Calculated properties

crystal; symmetry; system; method; remark; result; measured
rock-salt LiI; -; -2% biaxial strain in the (001) plane; MACE-MPA-0+D3(BJ) (machine-learned potential); -; V/N 24.9 Å³/atom; unstrained LiI (Fm-3m): volume 27.00 Å³/atom (diffraction)
Bi2Lu2AsCl; No. 156; -; LDA+SOC; -; average DOS within approximately ±0.4 eV of the Fermi level 0.673 states/eV per atom; -
Cr3Si (chromium silicide); No. 225; +2% biaxial strain in the (110) plane; PBEsol; doubtful; "crystallographic density D_x 6.610 g/cm^3; mean nearest-neighbour distance 2.437 Å; smallest first-neighbour distance of chromium 2.435 Å; maximum first-shell bond length around chromium 2.501 Å; out-of-plane strain normal to (110) -1.477 %"; unstrained Cr3Si (cubic, Pm-3n): density 6.45 g/cm³ (theoretical density)
La-Pd-Ga compound LaPdGa6; No. 123; -2.4% biaxial strain in the (110) plane; r2SCAN; -; average DOS within approximately ±0.2 eV of the Fermi level 0.272 states/eV per atom; -
HfZrTi2O8 (hafnium zirconium titanium oxide); No. 119; -; PBEsol; -; heat of formation -3.29 eV/atom; -
Li2MnF6; P-3m1; -; r2SCAN; -; largest local magnetic moment (spin contribution) 2.801 μB; -
GeTiO3; No. 221; -; PBEsol; -; "wavenumber of the lowest-lying optical phonon at the Brillouin zone centre (negative if imaginary) -239.6 cm-1; average high-frequency dielectric constant 9.741; orientationally averaged refractive index in the long-wavelength limit 3.121; signed birefringence (n_ε − n_ω) 0.000"; -
CuI (copper iodide); -; two-dimensional crystal, +1.5% uniaxial strain in its plane, at right angles to a shortest lattice vector; PBE; -; E_vac − E_VBM 4.77 eV; -
AlGa6Sb2As5; No. 8; -; PBEsol+D3(BJ); -; harmonic average of the effective mass of holes over crystal directions 0.075 m0; -
Cu3HgC (copper mercury carbide); No. 221; +2.4% biaxial strain in the (001) plane, other dimensions held; MACE-MPA-0 (machine-learned potential); -; "total energy per atom referenced to zero strain 10.99 meV/atom; half-trace of the in-plane stress tensor (compression negative) 5.322 GPa"; -
ScCu2AlO4 (scandium copper aluminum oxide); No. 164; on the lattice of ScCu2GaO4; r2SCAN; -; calculated energy gap 2.11 eV; -
GeSb2S4; No. 160; -; LAK; doubtful: it includes the strain energy of another functional's geometry; heat of formation -0.16 eV/atom; -
Si5C3Ge2; No. 119; -1.5% biaxial strain in the (001) plane; r2SCAN; -; "average DOS within approximately ±0.2 eV of the Fermi level 0.182 states/eV per atom; total energy per atom referenced to zero strain 4.719 meV/atom; half-trace of the in-plane stress tensor (compression negative) -3.292 GPa"; -
rock-salt LaTe; No. 225; -; r2SCAN; -; "C44 9.72 GPa; Poisson's ratio from the Hill-averaged bulk and shear moduli 0.326"; -
Cu6PtGa; P4/mmm; -; PBE; -; V/N 12.9 Å³/atom; -
InGaO2; P4mm; -; r²SCAN+D4; -; "average DOS within approximately ±0.2 eV of the Fermi level 0.397 states/eV per atom; Fermi velocity averaged over the Fermi surface 2.982 10⁵ m/s"; -
6H-SiC; P63mc; started as P63mc; GFN1-xTB (tight binding); -; total-energy difference E − E_R3m 1.07 meV/atom; -
ordered ZnS0.5Se0.5; No. 156; -; PBEsol; -; V/N 20.8 Å³/atom; -
wurtzite InN; -; +1.5% uniaxial strain along [1-100]; PET-OMat-S (machine-learned potential); -; V/N 16.2 Å³/atom; unstrained InN (P63mc): volume 15.39 Å³/atom (diffraction)
Li2CdMn3O8 (lithium cadmium manganese oxide); No. 166; -3% biaxial strain in the (11-20) plane; PBE; -; "largest local magnetic moment (spin contribution) 2.446 μB; half-trace of the in-plane stress tensor (compression negative) -5.605 GPa"; -
ZnBaOSe; No. 6; -3% biaxial strain in the (001) plane; PBE; -; electron effective mass m* 0.35 m0; -
TiSiO4; No. 3; -; PBEsol0; -; calculated energy gap 6.33 eV; -
LiH; Fm-3m; -; SCAN; -; heat of formation -0.48 eV/atom; formation enthalpy -90.66 kJ/mol (298 K, heats of hydrolysis of LiH and Li in a closed bomb calorimeter)
ordered Hf0.25Zr0.75O2; No. 47; -; WC; -; electron effective mass m* 0.83 m0; -
ordered Pt2Ge0.25Si0.75; No. 10; +0.5% biaxial strain in the (001) plane; PET-OMAD-S (machine-learned potential); -; V/N 15.6 Å³/atom; -
Pb2SnTiO6 (lead tin titanium oxide); No. 123; -; r²SCANh; -; calculated energy gap 2.90 eV; -
Lu2InGaO6; P-6m2; -; PBE; -; "crystallographic density D_x 8.000 g/cm^3; mean nearest-neighbour distance 2.070 Å; a-axis length 3.551 Å; cell parameter along the c axis 11.98 Å; average nearest-neighbor distance at the 6-coordinate Lu site 2.264 Å"; -
ZnAl2Te4; -; sheet; PBE+D3(BJ); doubtful; work function Φ 3.48 eV; -
Be-Hg-Zn compound BeHg2Zn; No. 4; -; PBEsol; -; "a-axis length 4.709 Å; cell length b 4.815 Å; cell parameter along the c axis 6.364 Å; crystallographic density D_x 11.12 g/cm^3; mean nearest-neighbour distance 2.430 Å; lattice angle β of the conventional cell 100.2 degrees"; -
ordered Mg0.25Zn0.75O; No. 121; -; PBE; -; "a-axis length 4.622 Å; cell parameter along the c axis 9.236 Å; crystallographic density D_x 4.789 g/cm^3; mean nearest-neighbour distance 1.992 Å"; -
GaIn3Se3S; No. 156; +3% biaxial strain in the (0001) plane; LDA; -; "total energy per atom referenced to zero strain 12.52 meV/atom; half-trace of the in-plane stress tensor (compression negative) 2.423 GPa"; -
WSSe; P-3m1; +1.5% uniaxial strain along [11-20]; PBE+D3(BJ); -; V/N 18.8 Å³/atom; -